r2SCAN+U+rVV10 run on HgFe2Cl8 (mercury iron chloride) (space group No. 12) finished: principal component of the electric field gradient at the mercury site = -5.91 ×10²¹ V/m², EFG asymmetry parameter η at the Hg site = 0.04, Hg quadrupolar coupling constant C_Q (absolute value) = 55.3 MHz, highest-frequency Hg NQR line = 27.7 MHz
HSE06 + SOC run on Li-Pb compound Li8Pb3 (space group No. 166), electrons finished: thermoelectric power at 600 K and a carrier density of 1e+21 cm⁻³ = 4 μV/K
r²SCAN run on MgIrF6 (space group P312) finished: root-mean-square displacement of Mg along one axis at 298 K = 0.087 Å, root-mean-square displacement of Ir along one axis at 298 K = 0.075 Å, root-mean-square displacement of F along one axis at 298 K = 0.108 Å
r²SCAN run on ThCr2Si2-type CeIr2Si2 finished: principal component of the electric field gradient at the iridium site = -7.17 ×10²¹ V/m², EFG asymmetry parameter η at the Ir site = 0.03, Ir quadrupolar coupling constant C_Q (absolute value) = 141 MHz, highest-frequency Ir NQR line = 70.8 MHz
r2SCAN+rVV10 run on Ba2IrBiN (space group P4/mmm), 193Ir Mössbauer spectrum finished: quadrupolar splitting for Ir = -9.70 mm/s, principal component of the electric field gradient at the iridium site = -62.9 ×10²¹ V/m², EFG asymmetry parameter η at the Ir site = 0.00
r2SCAN + SOC run on Ni2RhS4 (nickel rhodium sulfide) (space group No. 74) finished: magnetocrystalline anisotropy constant = 0.0032 MJ/m³, magnetic anisotropy energy (MAE) = 0.0011 meV per magnetic atom
r²SCAN run on La-Ir-Ga compound La4IrGa3 (space group No. 25), 193Ir Mössbauer spectrum finished: quadrupolar splitting for Ir = -3.99 mm/s, principal component of the electric field gradient at the iridium site = -25.9 ×10²¹ V/m², EFG asymmetry parameter η at the Ir site = 0.07
r²SCAN run on EuThGe2O7 (space group No. 5) finished: spin polarisation P(E_F) = 99 %
r2SCAN + SOC run on Sc-Co-Cu compound Sc2CoCu2 (space group No. 139) finished: Sc orbital moment for magnetization along the c axis = -0.006 μ_B
r2SCAN with HSE06 band edges run on Ti3O3N2 (space group Cm), Mn on Ti's site, site 2a at 0.73 0 0.89, in equilibrium with the phases into which the crystal would decompose (remark: further charges may be stable) finished: defect formation enthalpy with the Fermi energy at midgap = 1.02 eV
r²SCAN run on CaMnIrP2 (calcium manganese iridium phosphide) (space group No. 119) finished: principal component of the electric field gradient at the iridium site = 7.61 ×10²¹ V/m², EFG asymmetry parameter η at the Ir site = 0.08, Ir quadrupolar coupling constant C_Q (absolute value) = 150 MHz, highest-frequency Ir NQR line = 75.1 MHz
r²SCAN run on Ba2YSnO6 (barium yttrium tin oxide) (space group No. 225) finished: spin-wave stiffness = 708 meV Å², micromagnetic exchange constant = 1.8 pJ/m
r2SCAN with HSE06 band edges run on β-Cs2I4O11, Cs-site vacancy, at (0.12, 0.25, 0.06) on a 4e lattice site finished: trap level E_t − E_v (1-/0) = 0.98 eV, trap depth E_c − E_t (1-/0) = 3.35 eV
r2SCAN with HSE06 band edges run on Mg2HfO4 (magnesium hafnium oxide) (space group No. 12), Hf-on-Mg antisite, in the growth environment that most promotes this defect (remark: further charges may be stable) finished: defect formation enthalpy with the Fermi energy at midgap = -2.34 eV
r2SCAN+rVV10 and r2SCAN run on HfSnS4 (space group P2/m) finished: polaron-renormalized hole effective mass = 1.9 m0
r²SCAN run on Tl2IrF6 (thallium iridium fluoride) (space group No. 139) finished: principal component of the electric field gradient at the iridium site = -41.1 ×10²¹ V/m², EFG asymmetry parameter η at the Ir site = 0.00, Ir quadrupolar coupling constant C_Q (absolute value) = 811 MHz, highest-frequency Ir NQR line = 406 MHz
r²SCAN run on a-As16Te84 finished: ε_s = 29.731
r2SCAN with HSE06 band edges run on B-Ta2O5, Gd-on-Ta substitution, in the growth environment that most promotes this defect (remark: further charges may be stable) finished: defect formation enthalpy with the Fermi energy at midgap = 2.63 eV
HSE06 + SOC run on Cs2Zn3S4 (space group Ibam), electrons finished: thermoelectric power at 900 K and a carrier density of 1e+21 cm⁻³ = -75 μV/K
r2SCAN + SOC run on Sr2MnWO6 (strontium manganese tungsten oxide) (space group No. 12) finished: μ_orb of Mn (spins ∥ [1 0.25 0.30]) = 0.008 μ_B, μ_orb of Mn (spins ∥ [0.26 0.06 1]) = 0.008 μ_B
revTPSS run on tetradymite-type Sb2Te2Se (space group No. 166) finished: V/N = 31 Å³/atom; vs experimental value: volume 30.32 Å³/atom (302 K, diffraction)
HSE06 + SOC run on BeAs2 (beryllium arsenide) (space group No. 14) finished: σ/τ (undoped, 600 K) = 1.8e-05 ×10¹⁸ per Ω m s
r2SCAN + SOC run on Ca2CrH6 (calcium chromium hydride) (space group No. 225) finished: Cr orbital moment for magnetization along the c axis = -0.001 μ_B, local orbital moment on Cr for spin quantisation along the a axis = 0.004 μ_B
r2SCAN with HSE06 band edges run on BaGe2O5 (space group No. 64), Ba self-interstitial, in the growth environment that most promotes this defect finished: defect formation enthalpy with the Fermi energy at midgap = 6.38 eV